[DFT-PBEsol] Ti4CSb2N (P-3m1) (remark: without LO-TO splitting): highest zone-center phonon = 608 cm-1
[SevenNet-l3i5 (machine-learned potential)] FeMnB2 (Amm2) (remark: without LO-TO splitting): highest zone-center phonon = 646 cm-1
[PET-MAD-S 1.6 (machine-learned potential)] Sc2SbTe (P-6m2) (remark: without LO-TO splitting): highest zone-center phonon = 259 cm-1
[PET-MAD-S 1.6 (machine-learned potential)] Cd5S4Te (R3m) (remark: without LO-TO splitting): highest zone-center phonon = 294 cm-1
[DFT (r2SCAN)] Be2RbF5 (C2), +3% shear deformation between [010] and [100] (remark: without LO-TO splitting): highest zone-center phonon = 970 cm-1
[DFT (r2SCAN)] Au2MgS4 (I4_1/a) (remark: without LO-TO splitting): highest zone-center phonon = 377 cm-1
[hybrid DFT (HSE06)] altaite (PbTe), ε_[111] = +2.4%, uniaxial (remark: without LO-TO splitting): highest zone-center phonon = 23 cm-1 [observed: unstrained PbTe (Fm-3m): highest zone-centre phonon 31.7 cm⁻¹ (a transverse optical mode, at 300 K)]
[WC] AlB2-type MgB2 (P6/mmm) (remark: without LO-TO splitting): highest zone-center phonon = 684 cm-1
[DFT-PBEsol] Mg2CdZnO4 (Cm), -0.5% biaxial strain in the (001) plane (remark: without LO-TO splitting): highest zone-center phonon = 562 cm-1
[DFT (LDA)] beta-As2Te3 (R-3m), -1.5% uniaxial strain along [0001] (remark: without LO-TO splitting): highest zone-center phonon = 198 cm-1 [observed: unstrained As2Te3 (R-3m): highest zone-centre phonon 198.3 cm⁻¹ (powder, 295 K, Raman scattering)]
[DFT (r2SCAN)] TlBiS2 (R-3m), at 0.5 GPa (remark: without LO-TO splitting): highest zone-center phonon = 245 cm-1
[DFT-PBEsol] NbAlO4 (Pnc2) (remark: without LO-TO splitting): highest zone-center phonon = 865 cm-1
[rev-vdW-DF2] InBNAs (Amm2) (remark: without LO-TO splitting): highest zone-center phonon = 1373 cm-1
[DFT (r2SCAN)] Al2PAs (Pmc2_1) (remark: without LO-TO splitting): highest zone-center phonon = 425 cm-1
[DFT-PBEsol] ZnAg2SiSe2S2 (C2) (remark: without LO-TO splitting): highest zone-center phonon = 472 cm-1
[DFT (r2SCAN)] AlInCaTe4 (P4/nbm) (remark: without LO-TO splitting): highest zone-center phonon = 329 cm-1
[hybrid DFT (HSE06)] L10 CuAu (remark: without LO-TO splitting): highest zone-center phonon = 184 cm-1
[DFT-PBEsol] Fe2Si (P-3m1), +1.5% shear strain between [0001] and [11-20] (remark: without LO-TO splitting): highest zone-center phonon = 377 cm-1
[DFT (r2SCAN)] Al3P2As (P3m1), at 1 GPa (remark: without LO-TO splitting): highest zone-center phonon = 450 cm-1
[DFT-PBEsol] HgMg3Se4 (R-3m) (remark: without LO-TO splitting): highest zone-center phonon = 311 cm-1
[DFT-PBEsol] Ag2SrBaS2Se (Cm), at 3 GPa (remark: without LO-TO splitting): highest zone-center phonon = 285 cm-1
[MACE-MPA-0 (machine-learned potential)] Pt5PdCo2 (I4/mmm), uniaxially strained by +2.4% along [001], zero transverse strain (remark: without LO-TO splitting): highest zone-center phonon = 210 cm-1
[DFT-PBEsol] NbAu3Te4 (P-43m) (remark: without LO-TO splitting): highest zone-center phonon = 225 cm-1
[hybrid DFT (HSE06)] AlSnMn (P4_2/mmc), cell parameters taken from MnGaAl (remark: doubtful; without LO-TO splitting): highest zone-center phonon = 344 cm-1